[DFT-PBE] GaAl₂P₂As (space group P3m1) (remark: doubtful: it includes the strain energy of another functional's geometry): formation energy = -0.51 eV per atom
[DFT-PBE] BiSbSn₂O₇ (space group Imma): formation energy = -1.35 eV per atom
[DFT-PBEsol] Li₂Ga₂TaVS₈ (space group C2/m): formation energy = -0.92 eV per atom
[r2SCAN+rVV10] boron nitride (BN) (space group P6̄m2), free-standing 2D crystal, 1 layer (remark: doubtful: it includes the strain energy of another functional's geometry): formation energy = -1.39 eV per atom
[DFT-PBEsol] scandium orthoaluminate (ScAlO₃) (space group R32): formation energy = -3.27 eV per atom
[DFT-PBEsol] Sc₂Ti₂O₇ (space group C2/m): formation energy = -3.38 eV per atom
[DFT (LDA)] SnSiO4 (space group P321) (remark: doubtful: it includes the strain energy of another functional's geometry): formation energy = -2.19 eV per atom
[DFT-r2SCAN] Zr₂Nb₃C₂N₃ (space group Cm) (remark: doubtful: it includes the strain energy of another functional's geometry): formation energy = -1.20 eV per atom
[DFT-PBE] YTaO4 (space group P21) (remark: doubtful: it includes the strain energy of another functional's geometry): formation energy = -3.25 eV per atom [experimental value: YTaO4 (M' monoclinic, P2/c): formation enthalpy = -2067 kJ/mol (powder, 298 K, oxide melt solution calorimetry with literature oxide enthalpies)]
[DFT-PBE] WMoGeSi3 (space group Amm2): formation energy = -0.30 eV per atom
[DFT-PBE] RuNiAl₂ (space group P4/mmm) (remark: doubtful: it includes the strain energy of another functional's geometry): formation energy = -0.69 eV per atom
[DFT-PBEsol] TiSnGe₄Si₂O₁₆ (space group Pmm2): formation energy = -2.11 eV per atom